{"compound": "CaRuNiSi2", "space_group": "I-4m2", "system": "on the lattice of CaRuPtSi2", "method": "r2SCAN meta-GGA", "D(E) averaged from about 0.2 eV below to about 0.2 eV above EF [states/eV per atom]": 0.454, "Drude ħω_p (rms average over x, y and z) [eV]": 4.202, "bare in-plane plasma frequency ωp,ab [eV]": 4.018, "intraband plasma energy for polarisation parallel to the c axis [eV]": 4.547, "direction-averaged ρλ [10⁻¹⁶ Ω m²]": 15.47, "basal-plane ρλ [10⁻¹⁶ Ω m²]": 15.99}
{"compound": "CuAuZnGeSe4", "space_group": "I-4", "method": "r2SCAN0", "calculated band-gap energy [eV]": 1.67}
{"compound": "W4Cu", "space_group": "I4/m", "method": "HSE06 hybrid DFT", "remark": "doubtful: it includes the strain energy of another functional's geometry", "formation enthalpy [eV per atom]": 0.39}
{"compound": "costibite CoSbS", "measured": "volume = 17.15 Å³/atom (diffraction)", "method": "GAM", "V/N [Å3/atom]": 17.5}